When AgAsS (Pnma) is calculated with HSE06, the volume per atom is 23.7 Å3/atom. We ran PBEsol on BaTe (Pm-3m) and found that its volume per atom is 36.2 Å3/atom. Experiment gives BaTe (Fm-3m) a volume of 42.62 Å³/atom (diffraction). When Hf$_2$Zr$_4$Ga$_3$O$_3$ (P1) is calculated with r2SCAN, the volume per atom is 15.7 Å3/atom. When AgAlSe$_2$ (P4$_2$/m) is calculated with LDA, the volume per atom is 26.2 Å3/atom. As measured, AgAlSe2 (I-42d) has a volume of 23.83 Å³/atom (diffraction). When Ti2NiSi (P4/mmm) is calculated with PBEsol, the volume per atom is 13.4 Å3/atom. When Li$_4$AgCl$_5$ (R3m) (under uniaxial strain of -1% in the [1$\bar{1}$00] direction) is calculated with r2SCAN+D4, the volume per atom is 21.2 Å3/atom. When SrCa$_5$Ga$_4$As$_8$ (C2) is calculated with r2SCAN, the volume per atom is 24.8 Å3/atom. When HfPdAgAl (F$\bar{4}$3m) (under an applied pressure of 10 GPa) is calculated with r2SCAN, the volume per atom is 15.9 Å3/atom.